First-principles data

Compound & Space group & Case & Theory & Remark & Result & lab value \\
\hline
Ag8InAl7O16 & P1 & - & r2SCANh & - & formation enthalpy -1.98 eV/atom & - \\
ZnLaSbO & P4/nmm, tetragonal & (1 0 2) facet & RPBE & on (102), next to La and O & dissociative adsorption barrier of gas-phase H$_2$ (RPBE) 0.87 eV; RPBE energy of the H$_2$ dissociation transition state relative to the gas-phase molecule and clean surface 0.87 eV; RPBE energy of H$_2$ fragments coadsorbed on neighboring sites 0.80 eV & - \\
In$_4$As$_3$P & Pmm2, orthorhombic & - & r2SCAN+rVV10 & - & magnetization M 0.00 μB per atom & - \\
BaHo2O4 & Pnma & - & HSE06 & without spin-orbit coupling & smallest vertical energy difference, up to 5 eV, between the electron band and the next band near the conduction band edge in HSE06 0.47 eV & - \\
ZnZrNb2O8 & P2 & - & HSE06 & - & computed bandgap energy 4.54 eV & - \\
AlTi$_6$Sb & Pm-3, cubic & - & PBEsol & - & magnetization M 0.00 μB per atom & - \\
Zr$_2$ON$_2$ & C2/m, monoclinic & - & DD-r2SCANH with spin-orbit coupling & - & computed bandgap energy 3.05 eV & - \\
NbLi$_7$O$_6$ & R3, rhombohedral & - & r2SCAN+rVV10 & - & crystallographic density D$_x$ 3.09 g/cm³; formation energy ΔE$_{cp}$ relative to the most competing phases 42 meV/atom; cohesive energy (E$_{coh}$) 4.85 eV/atom & - \\
Mg$_4$SiS$_6$ & Cc, monoclinic & - & r2SCAN & - & magnetization M 0.00 μB per atom & - \\
Pd$_2$Mg & Pnma, orthorhombic & - & r2SCAN & - & V/N 15.3 Å³/atom & - \\
V6CoSi & Pm-3 & no spin & r2SCAN & - & V/N 12.5 Å³/atom & - \\
clinoenstatite-type MgGeO$_3$ & - & neutral oxygen vacancy, O-rich & HSE06 & - & defect formation enthalpy ΔH$_f$ 3.56 eV & - \\
Nb$_2$BS & P6$_3$/mmc, hexagonal & - & r2SCAN+D4 & - & magnetization M 0.00 μB per atom & - \\
Sc$_4$SbTe$_3$ & R-3m, rhombohedral & - & r2SCAN+rVV10 & - & B$_0$ 69 GPa & - \\
cubic perovskite MgTlF$_3$ & - & (1 0 0) facet & band alignment in G0W0 (on r2SCAN's bands) & - & ionisation potential of the most stable crystal face from one-shot GW 7.87 eV; electron affinity χ at the G_0W_0 level 0.84 eV & - \\
UBaO$_3$ & Pnma, orthorhombic & - & r2SCAN+rVV10 & the magnetic order is undecided & maximum local magnetic moment 1.62 μB; μ$_{0M}$ 0.27 T & - \\
In$_5$CuCa & P4/mmm, tetragonal & temperature: 1200 & PET-MAD, by classical dynamics at 300 K & - & linear expansion coefficient α at 300 K from uMLIP molecular dynamics 30.7 10⁻⁶/K & - \\
MoTa$_{15}$Ag$_{16}$O$_{48}$ & P1, triclinic & - & r2SCAN & - & maximum local magnetic moment 0.43 μB; μ$_{0M}$ 0.00 T; E(lowest non-FM order) − E(FM) -5 meV per magnetic atom & - \\
HfBaN$_2$ & P4/nmm, tetragonal & - & G0W0@r2SCAN, before the exciton & - & computed G0W0 band gap without excitonic effects 2.47 eV & - \\
SnGa$_2$Te & I-42d, tetragonal & - & the study of doping limits (r2SCAN, against HSE06's band edges) & - & depth of the n-type pinning level below the bottom of the conduction band 0.05 eV; lowest Fermi level attainable by p-type doping, referenced to the VBM -0.13 eV & - \\
pyrite-type SiN$_2$ & - & arsenic dopant on a silicon site & the study of a defect (r2SCAN, against HSE06's band edges) & - & formation energy of the defect with the Fermi level at mid-gap, under growth conditions that favour it 2.66 eV & - \\
TiSc$_{17}$B$_{36}$ & R-3m, rhombohedral & (01-12) facet & r2SCAN & - & specific surface energy 2.45 J/m² & - \\
A15 V$_3$Si & Pm-3n, cubic & - & r2SCAN+rVV10 & - & shear modulus μ 89 GPa; elastic modulus 233 GPa & Young's modulus = 213 GPa (ultrasonic) \\
CuUF6 & R-3 & (01-12) surface & r2SCAN+rVV10 & - & specific surface energy 0.27 J/m² & - \\